Calculated properties

1. monoclinic lithium manganese fluoride (LiMnF4) (space group P2_1/c), gap: HSE06, wavelength: 589, thickness: 500: r2SCAN+U calculated Kane energy of the transition across the least direct gap 0.00 eV
2. orthorhombic Mn4P2Se (space group Pmmn): r²SCAN calculated least direct gap 0.66 eV
3. orthorhombic Mn-Ag-Au compound MnAgAu (space group Pnma): r²SCAN largest atomic moment 4.14 μB, magnetisation 0.98 T, size of the spin polarisation at Fermi level 19 %, lead of parallel spins over the best other order 29 meV per magnetic atom
4. tetragonal cesium iron oxide (CsFeO2) (space group I-42d): r²SCAN magnetic moment 0.0 μB per atom
5. trigonal rubidium nickel chloride (Rb2NiCl6) (space group P-3m1): DD-r2SCANH with spin-orbit coupling calculated band gap 2.5 eV
6. rhombohedral Sm3B4N (space group R-3m): GGA-PBE formation energy -0.6 eV per atom
7. TlCuF6 (space group P-1): r²SCAN volume 13 Å³ per atom
8. trigonal rubidium titanium molybdenum oxide (RbTiMo2O8) (space group P-3m1): HSE calculated band gap 0.4 eV
9. monoclinic W3O4Cl8 (space group P2): r2SCAN+rVV10 formation energy -1.6 eV per atom
10. NiO (space group Fm-3m): r²SCAN calculated least direct gap 2.59 eV; vs experiment: NiO (R-3m): band gap = 4.0 eV (powder, O K-edge x-ray emission and absorption)
11. monoclinic cesium iron phosphide (Cs5Fe2P4) (space group C2): r²SCAN magnetic moment 0.0 μB per atom
12. orthorhombic dysprosium iridium boride (DyIr2B2) (space group Fddd): GGA-PBE formation energy -0.7 eV per atom